DFT results

r2SCAN predicts that Zr$_7$AlC$_8$ (No. 225) (without spin polarization) has a V/N of 12.8 Å³/atom. r2SCAN gives β-MoB2 (R-3m) a V/N of 9.1 Å³/atom. Experiment gives MoB2 (P6/mmm) a volume of 8.36 Å³/atom (diffraction).